First-principles data

| Crystal | Symmetry | System | Method | Result | experimental value |
|---|---|---|---|---|---|
| Ge3Si5 | P3m1 | -1.5% biaxial strain in the (0001) plane, other dimensions held | PBEsol | calculated electronic band gap 0.22 eV | - |
| GeBiInTe4 | - | 2D slab | PBE | a 4.305 angstrom; ⟨d_NN⟩ 2.977 angstrom; z_max − z_min of the atomic positions 11.01 angstrom; d_min(Ge–first shell) 2.851 angstrom; first-shell Ge bond distance (max.) 2.851 angstrom | - |
| InGaBi2 | R3m | +1.6% biaxial strain in the (0001) plane | LDA | cell volume per atom 34.4 Å3/atom | - |
| Mg3SbBi | P3m1 | +1.6% biaxial strain in the (0001) plane | PBE+D3(BJ) | cell volume per atom 26.8 Å3/atom | - |
| wurtzite InP | P63mc | - | PET-OMAD-S (machine-learned potential) | Voigt–Reuss–Hill shear modulus 29.91 GPa; E_Hill 77.56 GPa; elastic tensor component C11 106.0 GPa; elastic tensor component C12 48.17 GPa; elastic tensor component C13 36.09 GPa; elastic tensor component C33 119.3 GPa | InP (F-43m): shear modulus 34.3 GPa (isotropic average of measured elastic constants), Young's modulus 89 GPa |
| LuLaO3 | C2/m | -0.75% uniaxial strain along [010] | PBE | first-shell Lu bond distance (max.) 2.252 angstrom; average strain perpendicular to the loading direction 0.264 % | - |
| Zr8C3N5 | C2/m | C2/m order with 54% unlike pairs | PET-OMat-S (machine-learned potential) | incompressibility 232 GPa | - |
| TaNb2VO8 | Cmm2 | -1.5% biaxial strain in the (001) plane | PBEsol | calculated electronic band gap 0.00 eV | - |
| NiCo4Ru3 | Amm2 | - | LDA | net spin moment 0.68 μ_B/atom | - |
| rock-salt CsCl | - | +2% uniaxial strain along [110], other dimensions held | HSE06 | calculated electronic band gap 6.20 eV | unstrained CsCl (Pm-3m): band gap 8.3 eV |
| NaKO8I2 | R-3m | - | PBEsol | mean clamped-ion dielectric constant 2.774; zero-frequency electronic refractive index (directional average) 1.665; extraordinary minus ordinary refractive index -0.066 | - |
| InCdNb6 | Pm-3 | - | PET-OMat-S (machine-learned potential) | cell volume per atom 18.9 Å3/atom | - |
| GeBi2Te4 | R-3m | -2% biaxial strain in the (0001) plane | HSE06 | calculated smallest direct gap 1.049 eV | unstrained GeBi2Te4 (R-3m): band gap 0.2 eV |
| Ge2N2O | Cmc21 | - | PBE | incompressibility 80 GPa | - |
| Al2SeS | - | 2D slab | PET-OMat-S (machine-learned potential) | lowest zone-center optical phonon frequency (negative if imaginary) 51.20 cm⁻¹ | - |
| MnCdSe2 | Cm | +1.5% uniaxial strain along [001] | r2SCAN | largest atomic spin magnetic moment 4.231 μ_B | - |